{"compound": "Nb3C2", "space_group": "P6_3/mmc, no. 194", "method": "PBEsol", "theoretical density [g/cm³]": 7.708, "average nearest-neighbour interatomic distance [Å]": 2.158, "unit-cell parameter a [Å]": 3.124, "unit-cell parameter c [Å]": 15.44, "mean first-shell distance at the Nb site [Å]": 2.189}
{"compound": "Zr2PbO3", "space_group": "P-6m2, no. 187", "method": "PBEsol", "theoretical density [g/cm³]": 8.441, "average nearest-neighbour interatomic distance [Å]": 2.328, "unit-cell parameter a [Å]": 3.137, "unit-cell parameter c [Å]": 10.10, "⟨dNN⟩ (Pb site, 14-fold coordination) [Å]": 3.136}
{"compound": "S", "space_group": "P3_121, no. 152", "method": "PBE", "theoretical density [g/cm³]": 1.564, "average nearest-neighbour interatomic distance [Å]": 2.071, "unit-cell parameter c [Å]": 4.406, "⟨dNN⟩ (S site, 2-fold coordination) [Å]": 2.071, "expt.": "S (rhombic α, Fddd): density 2.07 g/cm³ (293 K)"}
{"compound": "ZnCl2", "space_group": "Ibam, no. 72", "method": "PBE+D3(BJ)", "theoretical density [g/cm³]": 2.912, "average nearest-neighbour interatomic distance [Å]": 2.299, "unit-cell parameter a [Å]": 5.215, "unit-cell parameter c [Å]": 6.085, "⟨dNN⟩ (Zn site, 4-fold coordination) [Å]": 2.299, "expt.": "ZnCl2 (phase not stated): density 2.9 g/cm³ (298 K)"}
{"compound": "HfRuN2", "space_group": "P-6m2, no. 187", "method": "PBEsol", "theoretical density [g/cm³]": 11.93, "average nearest-neighbour interatomic distance [Å]": 2.199, "unit-cell parameter a [Å]": 3.096, "unit-cell parameter c [Å]": 5.157, "⟨dNN⟩ (Ru site, 6-fold coordination) [Å]": 2.193}
{"compound": "AuCdGe8", "space_group": "Cmmm, no. 65", "method": "PBEsol", "theoretical density [g/cm³]": 7.226, "average nearest-neighbour interatomic distance [Å]": 2.526, "unit-cell parameter a [Å]": 5.305, "cell length b [Å]": 12.55, "unit-cell parameter c [Å]": 6.144, "⟨dNN⟩ (Ge site, 4-fold coordination) [Å]": 2.599}
{"compound": "Rb6PbO5", "space_group": "I4mm, no. 107", "method": "PBE", "theoretical density [g/cm³]": 4.933, "average nearest-neighbour interatomic distance [Å]": 2.533, "unit-cell parameter a [Å]": 8.945, "unit-cell parameter c [Å]": 6.731, "mean first-shell distance at the Rb site [Å]": 2.928}
{"compound": "Al2WHfN4", "space_group": "P3m1, no. 156", "method": "PBEsol", "theoretical density [g/cm³]": 10.01, "average nearest-neighbour interatomic distance [Å]": 2.083, "unit-cell parameter a [Å]": 2.886, "unit-cell parameter c [Å]": 21.72, "⟨dNN⟩ (Al site, 6-fold coordination) [Å]": 2.073}
{"compound": "Li6Sn5Al", "space_group": "P3m1, no. 156", "method": "PBE", "theoretical density [g/cm³]": 4.475, "average nearest-neighbour interatomic distance [Å]": 2.901, "unit-cell parameter a [Å]": 4.727, "unit-cell parameter c [Å]": 12.70, "mean first-shell distance at the Sn site [Å]": 3.144}
{"compound": "Ba3SnTi2O9", "space_group": "Cmm2, no. 35", "method": "PBEsol", "theoretical density [g/cm³]": 6.417, "average nearest-neighbour interatomic distance [Å]": 2.111, "unit-cell parameter a [Å]": 5.680, "cell length b [Å]": 17.05, "unit-cell parameter c [Å]": 4.118, "⟨dNN⟩ (Sn site, 6-fold coordination) [Å]": 2.070}
{"compound": "hcp Hf", "space_group": "P6_3/mmc, no. 194", "method": "PBE", "theoretical density [g/cm³]": 13.20, "average nearest-neighbour interatomic distance [Å]": 3.133, "unit-cell parameter a [Å]": 3.201, "unit-cell parameter c [Å]": 5.060, "⟨dNN⟩ (Hf site, 12-fold coordination) [Å]": 3.167, "expt.": "density 13.1 g/cm³ (hcp, 293 K), a = 3.2, c = 5.06 Å (hexagonal)"}
{"compound": "Rh", "space_group": "Fm-3m, no. 225", "method": "PBEsol", "theoretical density [g/cm³]": 12.66, "average nearest-neighbour interatomic distance [Å]": 2.672, "unit-cell parameter a [Å]": 3.779, "⟨dNN⟩ (Rh site, 12-fold coordination) [Å]": 2.672, "expt.": "density 12.4 g/cm³ (fcc, 298 K), a = 3.78 Å (fcc)"}
{"compound": "Mg4PdO6", "space_group": "R-3c, no. 167", "method": "PBE", "theoretical density [g/cm³]": 4.055, "average nearest-neighbour interatomic distance [Å]": 2.025, "unit-cell parameter a [Å]": 9.067, "unit-cell parameter c [Å]": 10.34, "mean first-shell distance at the Mg site [Å]": 2.401}
{"compound": "Ti3Mo3Al2C4", "space_group": "P-3m1, no. 164", "method": "r2SCAN", "theoretical density [g/cm³]": 5.996, "average nearest-neighbour interatomic distance [Å]": 2.221, "unit-cell parameter a [Å]": 3.026, "unit-cell parameter c [Å]": 18.64, "mean first-shell distance at the Mo site [Å]": 2.155}
{"compound": "VS2", "space_group": "Pbcn, no. 60", "method": "PBEsol", "theoretical density [g/cm³]": 4.044, "average nearest-neighbour interatomic distance [Å]": 2.239, "unit-cell parameter a [Å]": 5.154, "cell length b [Å]": 6.621, "unit-cell parameter c [Å]": 5.539, "minimum nearest-neighbour distance for V [Å]": 2.239}
{"compound": "Ba2Ge", "space_group": "Pnma, no. 62", "method": "PBE", "theoretical density [g/cm³]": 4.807, "average nearest-neighbour interatomic distance [Å]": 3.370, "unit-cell parameter a [Å]": 8.566, "cell length b [Å]": 5.473, "unit-cell parameter c [Å]": 10.24, "⟨dNN⟩ (Ge site, 9-fold coordination) [Å]": 3.617, "expt.": "a = 8.38, b = 5.48, c = 10.04 Å (diffraction, on the paper's own axes)"}
{"compound": "VCuI2F", "space_group": "P2/m", "method": "PBEsol", "theoretical density [g/cm³]": 5.736, "average nearest-neighbour interatomic distance [Å]": 2.403, "unit-cell parameter a [Å]": 3.963, "cell length b [Å]": 3.763, "unit-cell parameter c [Å]": 7.690, "lattice angle β of the conventional cell [°]": 102.2}
{"compound": "InGaAl2Se6", "space_group": "Cm, no. 8", "method": "PBE", "theoretical density [g/cm³]": 4.575, "average nearest-neighbour interatomic distance [Å]": 2.467, "unit-cell parameter a [Å]": 18.71, "cell length b [Å]": 3.816, "unit-cell parameter c [Å]": 7.394, "lattice angle β of the conventional cell [°]": 101.7}
{"compound": "Zr3GeO8", "space_group": "Pmmm, no. 47", "method": "r2SCAN", "theoretical density [g/cm³]": 5.429, "average nearest-neighbour interatomic distance [Å]": 2.023, "unit-cell parameter a [Å]": 3.174, "cell length b [Å]": 6.714, "unit-cell parameter c [Å]": 6.807, "⟨dNN⟩ (Zr site, 6-fold coordination) [Å]": 2.088}
{"compound": "La2ScAlO6", "space_group": "R-3, no. 148", "method": "LDA", "theoretical density [g/cm³]": 6.372, "average nearest-neighbour interatomic distance [Å]": 2.008, "unit-cell parameter a [Å]": 5.513, "unit-cell parameter c [Å]": 13.24, "⟨dNN⟩ (Sc site, 6-fold coordination) [Å]": 2.049}
{"compound": "ordered Sc0.5Ga0.5N", "space_group": "R3m, no. 160", "method": "PBE", "theoretical density [g/cm³]": 4.467, "average nearest-neighbour interatomic distance [Å]": 2.011, "unit-cell parameter a [Å]": 3.343, "unit-cell parameter c [Å]": 16.44, "⟨dNN⟩ (Ga site, 4-fold coordination) [Å]": 2.018}
{"compound": "SnHgSeTe", "space_group": "P4/mmm, no. 123", "method": "PBEsol", "theoretical density [g/cm³]": 8.123, "average nearest-neighbour interatomic distance [Å]": 2.914, "unit-cell parameter a [Å]": 4.295, "unit-cell parameter c [Å]": 5.829, "⟨dNN⟩ (Hg site, 6-fold coordination) [Å]": 2.996}
{"compound": "GaAl2P3", "space_group": "P3m1, no. 156", "method": "PBEsol", "theoretical density [g/cm³]": 2.946, "average nearest-neighbour interatomic distance [Å]": 2.363, "unit-cell parameter a [Å]": 3.862, "unit-cell parameter c [Å]": 9.456, "⟨dNN⟩ (P site, 4-fold coordination) [Å]": 2.364}
{"compound": "PbGe", "space_group": "F-43m, no. 216", "method": "PBE", "theoretical density [g/cm³]": 6.929, "average nearest-neighbour interatomic distance [Å]": 2.793, "unit-cell parameter a [Å]": 6.449, "⟨dNN⟩ (Pb site, 4-fold coordination) [Å]": 2.793}
{"compound": "ZnI2", "space_group": "P42/nmc", "method": "r2SCAN+D3(BJ)", "theoretical density [g/cm³]": 4.893, "average nearest-neighbour interatomic distance [Å]": 2.622, "unit-cell parameter a [Å]": 4.152, "unit-cell parameter c [Å]": 12.57, "⟨dNN⟩ (Zn site, 4-fold coordination) [Å]": 2.622, "expt.": "a = 4.338, c = 11.788 Å (HgI2 type (C13), tetragonal, 298 K); ZnI2 (I41/acd): density 4.666 g/cm³ (287.2 K)"}
{"compound": "Mg4SnN4", "space_group": "P-43m, no. 215", "method": "PBE", "theoretical density [g/cm³]": 3.738, "average nearest-neighbour interatomic distance [Å]": 2.099, "unit-cell parameter a [Å]": 4.943, "⟨dNN⟩ (Sn site, 4-fold coordination) [Å]": 2.216}
{"compound": "ScY2AlO6", "space_group": "Cm", "method": "PBE", "theoretical density [g/cm³]": 4.056, "average nearest-neighbour interatomic distance [Å]": 1.981, "unit-cell parameter a [Å]": 11.91, "cell length b [Å]": 3.345, "unit-cell parameter c [Å]": 7.485, "lattice angle β of the conventional cell [°]": 108.3}
{"compound": "RuSi2", "space_group": "I4/mmm, no. 139", "method": "PBEsol", "theoretical density [g/cm³]": 6.693, "average nearest-neighbour interatomic distance [Å]": 2.500, "unit-cell parameter a [Å]": 3.215, "unit-cell parameter c [Å]": 7.548, "⟨dNN⟩ (Si site, 14-fold coordination) [Å]": 2.764}
{"compound": "Pt2PdSi", "space_group": "Pmc2_1, no. 26", "method": "PBE", "remark": "doubtful: the cell's symmetry or starting geometry may have kept it from a lower structure", "theoretical density [g/cm³]": 14.27, "average nearest-neighbour interatomic distance [Å]": 2.385, "unit-cell parameter a [Å]": 2.835, "cell length b [Å]": 8.392, "unit-cell parameter c [Å]": 5.133, "⟨dNN⟩ (Pd site, 8-fold coordination) [Å]": 2.729}
{"compound": "Mo2RuIrO8", "space_group": "Cmmm, no. 65", "method": "PBE", "theoretical density [g/cm³]": 7.652, "average nearest-neighbour interatomic distance [Å]": 1.973, "unit-cell parameter a [Å]": 6.729, "cell length b [Å]": 6.809, "unit-cell parameter c [Å]": 5.808, "⟨dNN⟩ (Mo site, 6-fold coordination) [Å]": 1.997}
{"compound": "TiO2", "space_group": "P6222", "method": "PBE", "theoretical density [g/cm³]": 2.197, "average nearest-neighbour interatomic distance [Å]": 1.820, "unit-cell parameter a [Å]": 5.752, "unit-cell parameter c [Å]": 6.320, "⟨dNN⟩ (Ti site, 4-fold coordination) [Å]": 1.820, "expt.": "TiO2 (phase not stated): density 4.28 g/cm³ (300 K)"}
{"compound": "BiSe", "space_group": "P21/c", "method": "PBE+D3(BJ)", "theoretical density [g/cm³]": 8.077, "average nearest-neighbour interatomic distance [Å]": 2.762, "unit-cell parameter a [Å]": 5.856, "cell length b [Å]": 6.866, "unit-cell parameter c [Å]": 8.296, "lattice angle β of the conventional cell [°]": 134.8, "expt.": "BiSe (hexagonal, P-3m1): density 8.4 g/cm³"}